Calculated properties

crystal  symmetry  measured  theory  average volume per atom [A^3/atom]
BaEu2PdO5  P4/mbm  volume 14.40 Å³/atom (diffraction)  DFT-r2SCAN  14.5